Crystal, Symmetry, lab value, Method, Result
Ca4Pd3Ge, Pmn21, -, r2SCAN, density 4.74 g/cm³; energy above competing phases 60 meV/atom; cohesive energy 3.73 eV/atom; states at Fermi level 0.63 per eV per atom
CaCs2F4, I4/mmm, -, r2SCAN, magnetic moment 0.0 μB per atom
Al19Mn18Si17, P4mm, -, r2SCAN, magnetic moment 0.0 μB per atom
AsBi2Ir3S3, C2, -, r²SCAN+D4, formation energy -0.3 eV per atom
Bi3I3O6Y2, Fmm2, -, r²SCAN+D4, volume 22 Å³ per atom
trifluorosilane (SiHF3), Cmm2, -, optB86b-vdW, calculated least direct gap 6.58 eV
AuLu2Se4Tl, R-3m, -, r²SCAN+rVV10, magnetic moment 0.0 μB per atom
Ba2FeMgO6, Fm-3m, -, r2SCAN, formation energy -2.3 eV per atom
F6Fe2Na, C2, -, r²SCAN+U, volume 12 Å³ per atom
Ru2TiSi, Fm-3m, -, r2SCAN, magnetic moment 0.0 μB per atom
Co5HPt4, I-4m2, -, r2SCAN, density 14.79 g/cm³; energy above competing phases 58 meV/atom; cohesive energy 4.93 eV/atom; states at Fermi level 0.69 per eV per atom
F3LiV, Fdd2, -, r²SCAN+rVV10, density 3.49 g/cm³; cohesive energy 4.89 eV/atom
lanthanum diselenide (LaSe2), P21/c, -, r²SCAN+rVV10, density 6.33 g/cm³; energy above competing phases -11 meV/atom; cohesive energy 5.25 eV/atom
CuFeO(OH)2F, Cc, -, r2SCAN, formation energy -1.4 eV per atom
MgO4Sb2, I4/mmm, -, r²SCAN+rVV10, formation energy -1.8 eV per atom
B4WY, Cmmm, -, PBE, density 8.22 g/cm³; energy above competing phases 7 meV/atom; cohesive energy 6.85 eV/atom; states at Fermi level 0.07 per eV per atom
CaThSi2Se6, R3, -, rev-vdW-DF2, density 4.77 g/cm³; energy above competing phases 81 meV/atom
Ir3Ta, P63/mmc, -, PBE, shear modulus 191 GPa; Young's modulus 480 GPa
sinhalite (AlBMgO4), -, volume 8.66 Å³/atom (diffraction), PBE0, volume 9 Å³ per atom
InLuTe2, R-3m, -, r²SCAN+rVV10, density 6.98 g/cm³; energy above competing phases 24 meV/atom; cohesive energy 4.09 eV/atom
Ba6O8Zr, Fm-3m, -, HSE06, formation energy -2.8 eV per atom
LaPt2Be2, Fddd, -, r2SCAN, magnetic moment 0.0 μB per atom
BeF6HgRb2, Fm-3m, -, r2SCAN, calculated band gap 3.4 eV
ZnAl2Se4, I-4, density 4.37 g/cm³ (chalcopyrite type), r2SCAN, density 4.27 g/cm³; energy above competing phases -30 meV/atom; cohesive energy 3.67 eV/atom